YAlO3 (yttrium aluminum oxide) (R-3c, no. 167)
functional: r2SCAN meta-GGA
self-trapping energy for holes: 0.49 eV
position of the hole polaron level relative to the valence band edge: 1.58 eV

Rb4CdO3 (rubidium cadmium oxide) (Cc, no. 9)
functional: r2SCAN meta-GGA
atomic volume: 25 A^3/atom

K2BaSnTe4 (potassium barium tin telluride) (I-42m, no. 121)
functional: r2SCAN+rVV10
atomic volume: 37 A^3/atom

neutral VV defect in 3C-SiC strained by (+2%, +2%, −2%)
functional: ΔSCF r2SCAN with Berry-phase dipoles
Stark-shift dipole moment in the z direction: -2.13 D

BaTm2NiO5 (barium thulium nickel oxide) (P4/mbm, no. 127)
functional: r2SCAN meta-GGA
B0: 166 GPa

YNiIn (P-62m)
functional: r2SCAN meta-GGA
atomic volume: 20 A^3/atom

(Ba, O) defect pair in the Al1Ga18In17N36 layer (d = 8 nm)
functional: VASP (PBE+U)
defect level above the VBM: 0.5976 eV
electron capture barrier ΔEb: 0.347 eV

KMnO4 (potassium manganese oxide) (I-42m, no. 121)
functional: r2SCAN meta-GGA
crystal density: 2.48 g/cc
energy of cohesion: 4.12 eV/atom
experimental value: KMnO4 (Pnma): cohesive energy 2203.8 kJ/mol (298 K); KMnO4 (orthorhombic, Pnma): density 2.7 g/cm³ (298 K)

K2ZnH4 (P21/m), no spin
functional: r2SCAN+rVV10
computed bandgap: 4.4 eV

K2La6Te7 (potassium lanthanum telluride) (Fm-3m, no. 225)
functional: r2SCAN+rVV10
crystal density: 5.49 g/cc
ΔE vs. competing phases: 160 meV per atom
energy of cohesion: 4.54 eV/atom
density of states at the Fermi energy: 0.55 per eV per atom

Na2HfCl6 (sodium hafnium chloride) (R-3, no. 148)
functional: r2SCAN+rVV10
ΔHf: -2.2 eV/atom
experimental value: Na2HfCl6 (phase not stated): formation enthalpy -1857 kJ/mol (298 K)

ZnBeSe2 (I-42d), Li on Be's site
functional: the study of a defect (r2SCAN+rVV10, against HSE06's band edges, with one trapped carrier's self-interaction removed)
formation energy of the defect with the Fermi level at mid-gap, under growth conditions that favour it: -0.24 eV

Sc2CO (I41/amd, no. 141)
functional: HSE06+D3
magnetic moment per atom: 0.0 μB/atom

KLiSi2O5 (P21)
functional: r2SCAN meta-GGA
atomic volume: 13 A^3/atom
experimental value: volume 12.99 Å³/atom (150 K, diffraction)

tetrarooseveltite (BiAsO4)
functional: r2SCAN+D4
CBM effective mass: 0.60 mₑ

LaTh3N5 (lanthanum thorium nitride) (R3m, no. 160)
functional: HSE06 hybrid DFT
computed bandgap: 2.0 eV

C15 YPt2, (100) face
functional: DFT (PBE)
work function: 3.5 eV

Rb26Si6O25 (R-3, no. 148)
functional: a learned potential, on a structure that the potential relaxed and DFT didn't
equilibrium volume V0 from ML force field relaxation only (no DFT relaxation): 21.44 A^3/atom
energy of formation ΔEf from a machine-learned interatomic potential at the geometry optimized with that potential rather than DFT: -2.134 eV/atom
machine-learned force field energy above the hull of competing phases (MLFF-optimised geometry, not optimised by DFT): 51 meV per atom

Ba3(AsO4)2 (R-3m, no. 166)
functional: r2SCAN meta-GGA
atomic volume: 16 A^3/atom
experimental value: volume 15.63 Å³/atom (diffraction)

IrPtGe (iridium platinum germanide) (Pnma, no. 62), (001) face
functional: r2SCAN meta-GGA
work function: 4.9 eV

Ra2RuH6 (radium ruthenium hydride) (P63mc, no. 186)
functional: r2SCAN+rVV10
atomic volume: 15 A^3/atom

Nb2HSe4 (P-6m2, no. 187)
functional: r2SCAN meta-GGA
atomic volume: 20 A^3/atom

HfSiO4 (I41/amd)
functional: r2SCAN meta-GGA
crystal density: 6.97 g/cc
ΔE vs. competing phases: -41 meV per atom
experimental value: density 6.97 g/cm³ (hafnon, calculated from X-ray cell, synthetic)

HgAs2O6 (P-31m)
functional: r2SCAN+rVV10
atomic volume: 11 A^3/atom
experimental value: volume 11.28 Å³/atom (293 K, diffraction)

Na2RuZnH6 (sodium ruthenium zinc hydride) (Fm-3m, no. 225)
functional: r2SCAN meta-GGA
atomic volume: 9 A^3/atom

beryllium zeolitic imidazolate framework with chlorine in the 2-position and fluorine in the 4,5-positions
functional: our DFT code (PBE-D4)
static dielectric constant: 2.26
ρ_calc: 1.47 g/cc
diameter of the largest included sphere (Di): 8.76 Å

Ru: the Ru(0001) surface with 2 O and 1 H added, structure b42e0d
functional: r2SCAN meta-GGA
net change in energy since the start: -0.91 eV

ThSiSe (Imm2, no. 44)
functional: HSE06 hybrid DFT
ΔHf: -1.4 eV/atom

LaPtGe3 (lanthanum platinum germanide) (I4mm, no. 107)
functional: DFT (PBE)
ΔHf: -0.8 eV/atom

CuScO2 grown at 950 °C (anion share 0.6, Cu share 1) with Ca at a doping level of 10^20.4 cm⁻³
functional: HSE06 defect energies in mass-action equilibrium
remark: in holes, at the solubility limit
doping limit in cm⁻³ (log10): 18.79

Ta3Be2 (P4/mbm), (110) surface
functional: r2SCAN meta-GGA
E_surf: 3.0 J m⁻²

Rb2BeS2 (Ibam), P on S's site
functional: the study of a defect (r2SCAN+rVV10, against HSE06's band edges)
formation energy of the defect with the Fermi level at mid-gap, under growth conditions that favour it: 1.22 eV